Calculations on tetragonal Na2FrAsS4 (I-42m) with r2SCAN+D3(BJ) yield a static dielectric constant of 6.6.

Calculations on GaTaO4 (F-43m) (on the lattice of GaVO4) with DFT-PBEsol yield a static dielectric constant of 4.2.

With DFT-PBEsol, we obtain for trigonal BGaAlP3 (P3m1) (remark: doubtful) a static dielectric constant of 11.6.

Calculations on LaInTe2 (R3m) (+2% uniaxial strain along [11-20], other dimensions held) with DFT-r2SCAN yield a static dielectric constant of 30.0.

With r2SCAN+D3(BJ), we obtain for orthorhombic ordered Ba0.5Ca0.5PdO3 (Amm2) (remark: doubtful) a static dielectric constant of 17.8.

With DFT-r2SCAN, we obtain for Ba2LuSbO6 (Fm-3m) a static dielectric constant of 20.3.

Calculations on monoclinic Hf3Sr2O8 (C2/m) (P = 4.5 GPa) with DFT-r2SCAN yield a static dielectric constant of 13.1.

With DFT-PBEsol, we obtain for monoclinic Ga2Fr2As2O (C2/m) (remark: doubtful) a static dielectric constant of 13.7.

Calculations on triclinic AlLuCdSe3Te (P1) with DFT-r2SCAN yield a static dielectric constant of 8.6.

Calculations on tetragonal MgLiRbTe2 (I-4m2) with DFT-PBEsol yield a static dielectric constant of 10.0.

Calculations on NaHS (I4/m) (+2.4% biaxial strain in the (001) plane, other dimensions held) with DFT-PBEsol yield a static dielectric constant of 11.0.

With r2SCAN+D3(BJ)-ATM, we obtain for monoclinic NbOClBr2 (C2) a static dielectric constant of 6.7.

With DFT-PBEsol, we obtain for triclinic TlHHfF6 (P1) a static dielectric constant of 9.8.

Calculations on Rb2NaInF6 (I4/m) (+3.6% biaxial strain in the (110) plane, other dimensions held) with DFT-r2SCAN (remark: doubtful) yield a static dielectric constant of 10.2.

Experiment gives V2Mg2O7 (P-1) a static permittivity of 10.5 (polycrystal, microwave dielectric measurement). With DFT-r2SCAN, we obtain for β-V2Mg2O7 a static dielectric constant of 11.8.

With DFT-PBEsol, we obtain for tetragonal Ga2SSe2 (I4_1md) a static dielectric constant of 8.5.

Calculations on tetragonal ordered Na0.5Li0.5GaSe2 (I-4) with DFT-r2SCAN yield a static dielectric constant of 8.2.

Calculations on rhombohedral AlGa4BN6 (R3) (under uniaxial strain of +1% in the [0001] direction) with DFT-PBEsol yield a static dielectric constant of 10.4.

With DFT-PBEsol, we obtain for triclinic ordered CuGa0.5Al0.5Se0.5S1.5 (P1) (remark: doubtful) a static dielectric constant of 10.4.

Calculations on cubic HfHgF6 (Fm-3m) with DFT-PBEsol yield a static dielectric constant of 6.8.

Calculations on trigonal HgYO6I (P312) (at the lattice parameters of AcHgO6I) with DFT-PBEsol (remark: doubtful) yield a static dielectric constant of 77.6.

With r2SCAN+D3(BJ)-ATM, we obtain for monoclinic YLaRbKTe4 (P2/m) a static dielectric constant of 11.8.

With DFT-PBEsol, we obtain for rhombohedral GaScCO (R-3m) a static dielectric constant of 24.4.

With DFT-PBEsol, we obtain for tetragonal Zn3S2Te (I-4m2) (remark: doubtful) a static dielectric constant of 10.3.